First-principles data

With GFN1-xTB (tight binding), we obtain for Pb3CdSe4 (space group P4/mmm) (-1% biaxial strain in the (100) plane) a volume of 25.6 Å³/atom.
With r2SCAN+D3(BJ), we obtain for TiNb3SSe7 (space group Pm) a volume of 22.0 Å³/atom.
Calculations on the nickel telluride Ni<sub>3</sub>Te<sub>4</sub> (space group C2/m, no. 12) with r²SCAN yield a volume of 20.3 Å³/atom.
Calculations on intermetallic Ti<sub>4</sub>Mn<sub>3</sub>Fe (space group P4/mmm, no. 123) with r²SCAN yield a volume of 12.9 Å³/atom.
With HSE06, we obtain for ordered Al<sub>0.75</sub>Ga<sub>0.25</sub>O (space group C2, no. 5) (+2% equibiaxial strain in (001)) a volume of 13.3 Å³/atom.
With r²SCAN, we obtain for InYPd5AsP (space group P4mm) a volume of 16.8 Å³/atom.
Calculations on C<sub>52</sub>H<sub>46</sub>O<sub>4</sub> (space group P-1, no. 2) with HSE06+D3 yield a volume of 9.2 Å³/atom. Experimentally, it has a volume of 9.51 Å³/atom (100 K, diffraction).
With r2SCAN-L, we obtain for intermetallic Zr<sub>2</sub>Ni<sub>4</sub>ZnAl (space group P-3m1, no. 164) a volume of 14.5 Å³/atom.
With vdW-DF2, we obtain for NaAgCdSeS (space group P3m1) a volume of 25.8 Å³/atom.
Calculations on Mo2CoPtAl8 (space group R3) (-1.5% biaxial strain in the (10-10) plane) with PBEsol yield a volume of 14.3 Å³/atom.
Calculations on Pb4MnSe2Te3 (space group I4mm) (+1.2% biaxial strain in the (001) plane) with r2SCAN+rVV10 (remark: not the ground state) yield a volume of 31.1 Å³/atom.
With SCAN, we obtain for intermetallic TaPt (space group Pm-3m, no. 221) a volume of 16.3 Å³/atom.
Calculations on Sc3CoCu2Al3 (space group P-62m) with AM05 yield a volume of 16.0 Å³/atom.
Calculations on Pt<sub>2</sub>Pd<sub>2</sub>GeSi<sub>3</sub> (space group Pm, no. 6) with LDA yield a volume of 14.9 Å³/atom.
With PET-MAD-S 1.6+D3(BJ) (machine-learned potential), we obtain for SnI<sub>3</sub>Br (space group Pmn2<sub>1</sub>, no. 31) a volume of 43.7 Å³/atom.
With PBEsol, we obtain for lithium borocarbide (LiBC) (space group P6<sub>3</sub>/mmc, no. 194) a volume of 7.5 Å³/atom.
Calculations on MgZn<sub>3</sub>S<sub>2</sub>Se<sub>2</sub> (space group R3m, no. 160) with r²SCAN yield a volume of 21.9 Å³/atom.
With PBEsol, we obtain for 1T-platinum ditelluride (-2% equibiaxial strain in (0001)) (remark: doubtful: it relaxed to a cell whose proportions differ from the given one's by over 8%) a volume of 23.7 Å³/atom. As measured, unstrained PtTe2 (P-3m1) has a volume of 24.43 Å³/atom (diffraction).
With LDA, we obtain for the barium yttrium tin oxide Ba<sub>2</sub>Y<sub>2</sub>Sn<sub>2</sub>O (space group I4/mmm, no. 139) a volume of 28.4 Å³/atom.
With HSE06, we obtain for intermetallic Sc<sub>3</sub>CoAg<sub>2</sub> (space group Cmmm, no. 65) a volume of 18.4 Å³/atom.
Calculations on the potassium gold copper selenide K<sub>2</sub>AuCuSe<sub>2</sub> (space group C2/m, no. 12) with HSE06 yield a volume of 32.5 Å³/atom.
Calculations on intermetallic PdFeCo<sub>6</sub> (space group Cmmm, no. 65) with PBEsol yield a volume of 11.1 Å³/atom.
Calculations on Nb3W4Mo (space group I4/mmm) (I4/mmm order with 50% unlike pairs) with PBEsol yield a volume of 16.2 Å³/atom.
Calculations on ordered Al<sub>0.25</sub>In<sub>0.75</sub>Se (space group Cm, no. 8) (P1-type order, 0% pairs of dissimilar atoms) with rev-vdW-DF2 yield a volume of 28.7 Å³/atom.
Calculations on intermetallic MnPd<sub>4</sub>Cu<sub>3</sub>Ni (space group Fmm2, no. 42) (at 4 GPa) with PBEsol yield a volume of 12.6 Å³/atom.
Calculations on Sn<sub>2</sub>MnTe<sub>2</sub>F<sub>2</sub> (space group P-4m2, no. 115) with PBEsol yield a volume of 22.4 Å³/atom.
With rVV10, we obtain for C<sub>10</sub>H<sub>8</sub>As<sub>3</sub>O<sub>6</sub>Nb (space group C2, no. 5) a volume of 13.6 Å³/atom.
With r²SCAN, we obtain for orthorhombic SrZnGeSe4 (space group Ama2, no. 40) a volume of 27.2 Å³/atom.
With rev-vdW-DF2, we obtain for Se<sub>3</sub>Te<sub>2</sub> (space group Cc, no. 9) a volume of 34.8 Å³/atom.
With r²SCAN, we obtain for Hg5Al2 (space group I4/mmm) (at 2.5 GPa) a volume of 21.0 Å³/atom.
With PET-OMAD-S (machine-learned potential), we obtain for the lanthanum indium germanide La<sub>3</sub>In<sub>4</sub>Ge<sub>2</sub> (space group C2/m, no. 12) (+1.5% equibiaxial strain in (001)) a volume of 27.7 Å³/atom.
With HSE06, we obtain for L12 Pt<sub>3</sub>Al (+1.6% equibiaxial strain in (110)) a volume of 14.9 Å³/atom.